When Ba2LuVO6 in Fm-3m is calculated with GGA-PBEsol, the volume is 13 A^3/atom.
We ran GGA-PBEsol on rhombohedral Pb5Mg2S5Se2 in R3m and found that its formation energy per atom is -0.8 eV atom⁻¹.
When orthorhombic strontium calcium iridium germanide SrCaIr4Ge4 in Cmmm ((001) in-plane biaxial strain of +1.5%) is calculated with HSE06, the softest optical mode frequency at q = 0 (negative if unstable) is 79.25 cm-1.
When zinc-blende BeS in F-43m ((110) in-plane biaxial strain of -1%) is calculated with GGA-PBEsol, the softest optical mode frequency at q = 0 (negative if unstable) is 585.4 cm-1.
When KNa2As in Fm-3m (on the lattice of KNa2Sb) is calculated with HSE06, the calculated lowest direct band-gap energy E_dir is 0.594 eV.
We ran r²SCAN on cubic MgTiNi2 intermetallic in Fm-3m and found that its calculated band gap Eg is 0.0 eV.
When rhombohedral W3P2N in R32 is calculated with LDA, the formation energy per atom is -0.3 eV atom⁻¹.
We ran r²SCAN on orthorhombic Ti3VC3N in Amm2 and found that its volume is 10 A^3/atom.
When trigonal Ga4Al2PSb5 in P3m1 is calculated with SCAN, the calculated band gap Eg is 0.0 eV.
When B19 WIr ((100) in-plane biaxial strain of +1.5%) is calculated with HSE06, the softest optical mode frequency at q = 0 (negative if unstable) is 72.52 cm-1.
When orthorhombic Hf3Co3Ni3In2Ga in Imm2 is calculated with PBEsol+DMFT, the maximum dynamically screened moment of a d shell in the paramagnetic state is 0.592 Bohr magnetons, the largest instantaneous d-electron local moment is 1.487 Bohr magnetons and the quasiparticle mass enhancement factor m*/mb is 1.783.
When tetragonal Ru3Ga intermetallic in I4/mmm (lattice fixed to that of Mn3Ga) is calculated with MACE-MPA-0 (machine-learned potential) (remark: without LO-TO splitting), the highest Γ-point phonon frequency is 262 cm-1.
When tetragonal SrPd2SiP in I4mm (lattice fixed to that of SrPd2GeP) is calculated with r²SCAN, the softest optical mode frequency at q = 0 (negative if unstable) is 78.12 cm-1.
When trigonal Mg3Cd5S5Te3 in P3m1 is calculated with HSE06, the calculated band gap Eg is 1.0 eV.
When hexagonal CaCdOS in P63mc is calculated with r²SCAN, the hole conductivity effective mass (directional harmonic mean) is 0.569 m₀.
When tetragonal molybdenum tungsten oxide MoWO4 in P4/mmm is calculated with HSE06, the calculated band gap Eg is 1.7 eV.
We ran vdW-DF3-opt2 on CsRbH2I4 in I422 and found that its compression modulus is 11 GPa.
When hexagonal Ta6CN5 in P-6m2 is calculated with r²SCAN+SOC, the calculated band gap Eg is 0.0 eV.
When BaMgBiF in P4/nmm is calculated with PET-MAD-S 1.6 (machine-learned potential), the formation energy per atom is -2.1 eV atom⁻¹.
We ran GGA-PBEsol on tetragonal Sc3Co2Ni intermetallic in P4/mmm and found that its total magnetic moment per atom is 0.1 μ_B/atom.
When rhombohedral rubidium zinc phosphide RbZn4P3 in R-3m is calculated with GGA-PBEsol, the volume is 20 A^3/atom. Experiment gives RbZn4P3 (P4/mmm) a volume of 20.74 Å³/atom (200 K, diffraction).
We ran PET-OMat-S (machine-learned potential) on ScCu2Al in Fm-3m and found that its volume is 15 A^3/atom.
When rhombohedral potassium indium sulfide KInS2 in R3m is calculated with GGA-PBEsol, the calculated band gap Eg is 2.0 eV.
When orthorhombic Mg2RuCd intermetallic in Imm2 is calculated with HSE06 (remark: doubtful: it includes the strain energy of another functional's geometry), the formation energy per atom is 0.0 eV atom⁻¹.